formula  symmetry  system  measured  method  remark  result
PtPd5Si3  Amm2  -  -  DFT-r2SCAN  -  electronic density of states near the Fermi level (within about 0.4 eV) 0.210 states/eV per atom
LaSi2TaO8  I-4m2  Sb substituting for Si (site 1 of 2), 25% Sb  -  DFT-PBEsol  doubtful  total spin moment m_s of the cell 0.111 μ_B; largest single-site spin moment (m_max) 0.014 μ_B
Hf₂ZrS₆  #12  2D sheet, 1L  -  DFT-PBEsol  doubtful: it includes the strain energy of another functional's geometry  E_f -1.6 eV/atom
In₂GaP₂As  #44  (010) surface plane, d_slab = 8.2 Å  -  revPBE  doubtful: it includes the strain energy of another functional's geometry  γ_surf 0.5 J m⁻²
NiAl  -  (110)-oriented film, roughly 12 Å in thickness, outermost Al sites occupied by Fe  -  revPBE  -  electronic density of states near the Fermi level (within about 0.2 eV) 0.630 states/eV per atom; DOS spin polarization near E_F -38.43 %; largest single-site spin moment (m_max) 3.024 μ_B
ThRu₂Ge₂  #139  -  -  DFT-PBEsol  -  bulk modulus 169 GPa
Pb₃Sn₂S₅  #12  -  -  DFT-r2SCAN  -  average bond length from S to its 6 closest atoms 2.957 angstrom
In5GaN6  P31m  (10-10) surface, 15.6 Å film  -  DFT-PBEsol  -  E_vac − E_VBM 5.3 eV
TiVSi₄  #38  (010) surface plane, d_slab = 3.5 Å  -  SevenNet-0 (machine-learned potential)  -  γ_surf 1.8 J m⁻²
monoclinic InSe  -  2D sheet, N = 4 layers  -  PBE+D3(BJ)  -  E_vac − E_VBM 5.4 eV
Bi4SeS5  Pm  sheet, 2 layers  -  revPBE+D3  doubtful  E_vac − E_VBM 5.7 eV
In  #166  (0001) surface plane, d_slab = 9.8 Å  In (I4/mmm): work function 4.1 eV (approximate)  WC  -  work function 4.0 eV
WVS₄  #12  -  -  optB88-vdW  doubtful  electronic density of states near the Fermi level (within about 0.4 eV) 0.447 states/eV per atom
LaB6  Pm-3m  neutral La interstitial, 28-atom cell, La-rich  -  DFT-r2SCAN  -  formation energy E_f 11.5 eV
BN  P-6m2  -  BN (F-43m): volume 5.91 Å³/atom (diffraction)  r2SCAN+rVV10  -  mean atomic volume 9 Å³ per atom
LaIn₃  #221  (111) surface plane, d_slab = 10.8 Å  -  DFT-PBEsol  -  mean nearest-neighbour distance 3.231 angstrom; distance between the top and bottom atomic planes of the slab 8.170 angstrom; closest atom–atom distance 3.141 angstrom
IrNi₃Si₄  #6  neutral interstitial Ir (Irᵢ), cell size N_atoms = 32  -  DFT-PBE  -  displacement d_max of the most displaced host atom 0.449 angstrom
ordered Hf₀.₅Ti₀.₅Si₂  #22  (110) surface plane, d_slab = 4.2 Å  -  DFT-PBEsol  -  γ_surf 2.1 J m⁻²
Cu₂MnSn  #63  -  Cu2MnSn (Heusler, Fm-3m): ordered moment 4.1 μB (for Mn)  DFT-PBEsol  -  electronic density of states near the Fermi level (within about 0.2 eV) 0.499 states/eV per atom; DOS spin polarization near E_F -21.48 %; largest single-site spin moment (m_max) 3.219 μ_B
WCrN₂  #107  -  -  DFT-PBE  -  E_f 0.0 eV/atom
BiNbCl₈  #3  -  -  MACE-MPA-0+D3(BJ) (machine-learned potential)  -  mean atomic volume 29 Å³ per atom
MoPI  P63mc  sheet, 1 layer  -  r2SCAN+D3(BJ)  -  calculated electronic band gap 0.0 eV
2H-NbS₂  -  2D sheet, 1L  -  SevenNet-l3i5 (machine-learned potential)  doubtful: it includes the strain energy of another functional's geometry  E_f -1.0 eV/atom
GaSe  P-6m2  sheet, 4 layers  GaSe (P-6m2): ionisation energy 5.4 eV (ultraviolet photoemission in ultrahigh vacuum)  r2SCAN+D3(BJ)  -  E_vac − E_VBM 5.4 eV